Benchmark for Sr3P4 (Fdd2)

Volume. In the lab it is 25.90 Å³/atom (diffraction). Calculations give 26.12 Å³/atom with MACE-MPA-0 (machine-learned potential), 26.36 Å³/atom with PET-OMat-S (machine-learned potential), 23.86 Å³/atom with PET-OMAD-S+D3(BJ) (machine-learned potential), 25.05 Å³/atom with PET-OMAD-S (machine-learned potential), 25.16 Å³/atom with GGA-PBEsol, 26.36 Å³/atom with SevenNet-0 (machine-learned potential), 25.49 Å³/atom with PET-MAD-S 1.6+D3(BJ) (machine-learned potential), 25.74 Å³/atom with r2SCAN+rVV10, 26.12 Å³/atom with r2SCAN meta-GGA, 26.55 Å³/atom with GGA-PBE and 26 Å³/atom with HSE06 hybrid DFT.